HSE06 run on GeTe4Zr [#36], using the r2SCAN-rVV10 relaxed structure finished: calculated direct band gap = 0.86 eV
r2SCAN0 run on Br3CsMn [#194] finished: μ_spin(Mn) = 4.59 μB; vs observed: ordered moment = 3.5 μB (CsNiCl3 type, for Mn, 4.5 K)
r2SCAN+D3 run on BLiO3Sr [#14] finished: unit cell dimension a = 6.315 Å, b-axis lattice constant = 6.750 Å, length of lattice vector c = 7.479 Å, angle between the a and c axes = 121.07 °; vs observed: a = 6.476, b = 6.684 Å (diffraction, on the paper's own axes)
r2SCAN+D3 run on wurtzite GaN [#186] finished: electronic contribution to the dielectric constant = 5.39; vs observed: electronic permittivity = 5.35
HSE06 run on AsSb [#160] finished: unit cell dimension a = 4.041 Å, length of lattice vector c = 11.103 Å; vs observed: a = 4.066, c = 10.889 Å (single crystal, 295 K, single-crystal X-ray diffraction)
HSE06 run on Cs2Sb [#62], using the r2SCAN-rVV10 relaxed structure (remark: it relaxed far from the starting structure) finished: calculated direct band gap = 0.98 eV
QSGW with the vertex run on cubic AsB [#216], using the r²SCAN-relaxed structure finished: calculated bandgap energy = 2.14 eV; vs observed: band gap = 1.8 eV (approximate value)
RPBE run on CdI2-type VCl2 [P-3m1] (remark: it relaxed far from the starting structure) finished: unit cell dimension a = 3.633 Å, length of lattice vector c = 7.293 Å; vs observed: a = 3.601, c = 5.835 Å (CdI2 type)
PBE0 run on NiCr2O4 [Fd-3m] finished: calculated bandgap energy = 4.38 eV; vs observed: optical gap = 1.8 eV (spinel, ceramic, 298 K, UV-Vis absorption)
vdW-DF-cx run on rock salt NV [#225] finished: unit cell dimension a = 4.084 Å; vs observed: a = 4.129 Å (fcc)
B3LYP run on vacancy-ordered double perovskite Cs2SnBr6 [Fm-3m], on the r2SCAN+rVV10 structure finished: calculated bandgap energy = 2.61 eV
r2SCANh run on B2Bi2O7Zn [#32], using the r²SCAN-relaxed structure finished: calculated direct band gap = 3.86 eV
HSEsol run on Pb2MnO4 [P-421c] finished: unit cell dimension a = 12.735 Å, length of lattice vector c = 5.063 Å; vs observed: a = 12.773, c = 5.142 Å (diffraction)
PBE+D3 run on Ba3O15Sr2Ti5 [#12] (remark: of the electrons alone, at long wavelengths) finished: real part of the refractive index = 2.55, refractive index anisotropy (Δn) = 0.00274; vs observed: Ba0.6Sr0.4TiO3 (alloy, Pm-3m): refractive index = 2.2 (film, at 790 nm)
r2SCAN+D3 run on Al3Pt2 [#164] finished: unit cell dimension a = 4.191 Å, length of lattice vector c = 5.167 Å; vs observed: a = 4.207, c = 5.173 Å (Ni2Al3 type, powder XRD with LaB6 standard)
rVV10 run on delta-H2Ti [#225] finished: unit cell dimension a = 4.446 Å; vs observed: a = 4.46 Å (γ, face-centred cubic)
vdW-DF3-opt2 run on calcite-type BO3V [#167] finished: μ_spin(V) = 1.57 μB
optB88-vdW run on Eu2O2(SO4) [C2/c] finished: V/N = 12.6 Å3/atom; vs observed: volume = 12.36 Å³/atom (diffraction)
SCAN run on monoclinic HfO2 [P21/c] finished: unit cell dimension a = 5.096 Å, b-axis lattice constant = 5.160 Å, length of lattice vector c = 5.271 Å, angle between the a and c axes = 99.61 °; vs observed: a = 5.116, b = 5.172, c = 5.295 Å (on the paper's own axes)
HSE06 run on Bi2Mo2O9 [P21/c] finished: formation enthalpy = -1.67 eV atom⁻¹
B3LYP run on AlNbO6Sr2 [#225] finished: calculated bandgap energy = 4.87 eV
revPBE+D3 run on K2Mo3O10 [#15] finished: formation enthalpy = -1.95 eV atom⁻¹
vdW-DF-cx run on D03 Fe3Ga [#225] finished: G (polycrystalline average) = 67.3 GPa, aggregate Young's modulus = 181 GPa, polycrystalline Poisson's ratio ν = 0.347, stiffness matrix element C11 = 221 GPa, stiffness matrix element C12 = 185 GPa, stiffness matrix element C13 = 185 GPa
rev-vdW-DF2 run on Al3H3Mn2O14Si3 [#11] finished: unit cell dimension a = 8.678 Å, b-axis lattice constant = 5.777 Å, length of lattice vector c = 9.704 Å, angle between the a and c axes = 109.11 °